First-principles data

AgCrSeTe (space group R3m), +1.5% biaxial strain in the (0001) plane | LDA | max. atomic spin moment ms 2.828 Bohr magnetons | average in-plane stress (tensile positive) 1.351 GPa
Al6Co2Mo3 (space group P-1, triclinic) | GGA-PBE | max. atomic spin moment ms 1.100 Bohr magnetons
Ti2VHfO8 (space group P422, tetragonal) | BLYP | max. atomic spin moment ms 1.030 Bohr magnetons
Cr2BiSbO6 (space group R3, rhombohedral) | r²SCAN | max. atomic spin moment ms 2.880 Bohr magnetons
Co12ZrGdP7 (space group P-6, hexagonal) | PBE+U | max. atomic spin moment ms 6.880 Bohr magnetons
Al2GaNi (space group P42/mnm, tetragonal) | GGA-PBE | max. atomic spin moment ms 0.000 Bohr magnetons
NiSrSi2O6 (space group C2/c, monoclinic) | GGA-PBE | max. atomic spin moment ms 1.624 Bohr magnetons
Cr2Ca3O6 (space group I4/mmm, tetragonal) | PBE+U | max. atomic spin moment ms 2.870 Bohr magnetons
rhombohedral LaFeO3 (space group R-3c) | PBE+U | max. atomic spin moment ms 4.210 Bohr magnetons [lab value: LaFeO3 (orthorhombic perovskite, Pnma): ordered moment = 4.6 μB (for Fe)]
sigma-Ni2P2O7 (space group P21/c, monoclinic) | HSEsol (remark: not the ground state) | max. atomic spin moment ms 1.755 Bohr magnetons
Mn3NaO2F6 (space group P21/c, monoclinic) | PBE+U | max. atomic spin moment ms 4.040 Bohr magnetons
Fe3SeO6 (space group R3), on the lattice of Fe3SO6 | rSCAN | max. atomic spin moment ms 3.888 Bohr magnetons